Computed values

| compound | space group | system | method | remark | result | experiment |
|---|---|---|---|---|---|---|
| Mg3Al2P4 | C2/c, #15 | - | rMS-RPBEl | - | mean electron effective mass 0.35 electron masses | - |
| CoAu7 | I4/mmm, #139 | - | DFT-HSE06 | - | volume 17.1 Å³ per atom | - |
| cesium uranyl tetrachloride | C2/m, #12 | +0.75% (001) biaxial strain | DFT-r2SCAN | - | lattice constant a 12.10 Å; lattice constant b 7.771 Å; lattice constant c 5.840 Å; density 4.175 g/cm³; mean distance to the nearest neighbour 2.519 Å; shortest distance from U to its first shell of neighbours 1.780 Å | Cs2UO2Cl4 (C2/m): a = 11.929, b = 7.704, c = 5.816 Å (X-ray diffraction, on the paper's own axes) |
| Cs3Cu2I | P4/mmm, #123 | using the Cs3Au2I cell parameters | vdW-DF2 | - | shear modulus (Hill average) 6.04 GPa; Young's modulus (Hill average) 15.19 GPa; elastic constant C11 20.34 GPa; elastic constant C12 5.70 GPa; elastic constant C13 5.64 GPa | - |
| CsMnC3N3 | Fm-3m, #225 | uniaxial [111] strain of -0.75% | DFT-PBEsol | - | volume 15.4 Å³ per atom | - |
| AlAsO4 | C2221 | - | DFT-PBEsol | - | theoretical smallest direct gap 3.956 eV | - |
| FePdCu2 | I-4m2 | - | EAM (force field) | - | elastic constant C44 66.12 GPa; Poisson's ratio (Hill average) 0.383; longitudinal speed of sound in a polycrystal 4.355 km/s; transverse speed of sound in a polycrystal 1.895 km/s; elastic Debye temperature 272.9 K | - |
| α-Al4SiC4 | - | +2% [0001] uniaxial strain, lateral dimensions fixed | r²SCANh | - | theoretical band gap 1.98 eV | unstrained Al4SiC4 (hexagonal, P63mc): band gap = 2.4 eV (single crystal, UV-Vis-NIR transmittance) |
| SrCd3Ga2 | P6/mmm, #191 | - | DFT-r2SCAN | - | volume 23.7 Å³ per atom | - |
| Hg3Mn3Se2Te4 | P3m1 | - | DFT-r2SCAN | - | density of states within about 0.4 eV of the Fermi level 0.051 states/eV per atom; spin polarisation near the Fermi level 49.70 %; largest spin moment on one atom 4.444 μB | - |
| Mo4Ir | I4/m, #87 | - | DFT-HSE06 | - | theoretical band gap 0.00 eV | - |
| Cu3Ga3SiSe8 | P-4, #81 | - | DFT-PBEsol | - | formation energy -0.44 eV per atom | - |
| Ag4CrNi3O8 | R-3m, #166 | - | PBE+U | - | largest spin moment on one atom 2.880 μB | - |
| Fe3As | Pm-3m | - | SOGGA | - | formation energy -0.04 eV per atom | - |
| C4H8N2O3 | P21, #4 | - | SCAN | - | hole mass (harmonic mean over directions) 2.338 m_e | - |
| CuAgHgSnTe4 | I-4, #82 | +0.75% (001) biaxial strain | SevenNet-0 (machine-learned potential) | - | volume 33.2 Å³ per atom | - |
| Sc4Sb2PS | P4/mmm, #123 | - | DFT-HSE06 | - | theoretical band gap 0.00 eV | - |
| Cs3MnO4 | I-42m, #121 | - | DFT-r2SCAN | doubtful: two programs disagree under PBEsol | mean electron effective mass 2.54 electron masses | - |
| ScTaPt4Ga2 | P-6m2, #187 | using the ScTaNi4Ga2 cell parameters | DFT (LDA) | - | density of states within about 0.2 eV of the Fermi level 0.377 states/eV per atom | - |
| C17H22B10 | P-1, #2 | at p = 0.5 GPa | rVV10 | - | lowest optical phonon at the zone centre (negative if imaginary) 47.38 cm⁻¹ | - |
| Ta2Nb3Au | Cmmm, #65 | - | DFT-r2SCAN | - | formation energy -0.04 eV per atom | - |
| ZrCoNiZn | F222, #22 | +3% (110) biaxial strain | PET-OMat-S (machine-learned potential) | doubtful: it relaxed to a cell whose proportions differ from the given one's by over 8% | volume 14.3 Å³ per atom | - |
| HfSTe | F-43m, #216 | - | DFT-HSE06 | - | Poisson's ratio (Hill average) 0.252; longitudinal speed of sound in a polycrystal 3.250 km/s; transverse speed of sound in a polycrystal 1.872 km/s; elastic Debye temperature 203.2 K | - |
| ordered GeS0.75Te0.25 | Amm2, #38 | - | DFT-HSE06 | - | theoretical smallest direct gap 0.565 eV | - |
| HfGeN2O | Cc, #9 | -1% (001) biaxial strain | DFT-HSE06 | - | volume 16.8 Å³ per atom | - |
| Li3Y3Pd2PtSi3 | Cm, #8 | Cm site ordering | DFT-r2SCAN | doubtful: it includes the strain energy of another functional's geometry | energy relative to the Imm2 order -0.172 meV/atom | - |
| Sc4In3Se | Cmmm, #65 | - | DFT-r2SCAN | - | formation energy -0.67 eV per atom | - |
| LaRu2AsP | I4mm, #107 | - | WC | - | density of states within about 0.2 eV of the Fermi level 0.511 states/eV per atom | - |
| MgCd2ZnTe4 | P-42m | - | HSEsol | - | mean electron effective mass 0.12 electron masses | - |
| HfW2O8 | P-3m1 | - | HSEsol | - | theoretical smallest direct gap 5.068 eV | - |
| B2 PtAl | Pm-3m, #221 | - | DFT-PBEsol | - | volume 14.3 Å³ per atom | - |
| Fe5CoNi | Cm, #8 | -4.5% (100) biaxial strain | MEAM (force field) | - | energy relative to the unstrained cell 11.91 meV/atom; mean in-plane stress, positive in tension 0.487 GPa | - |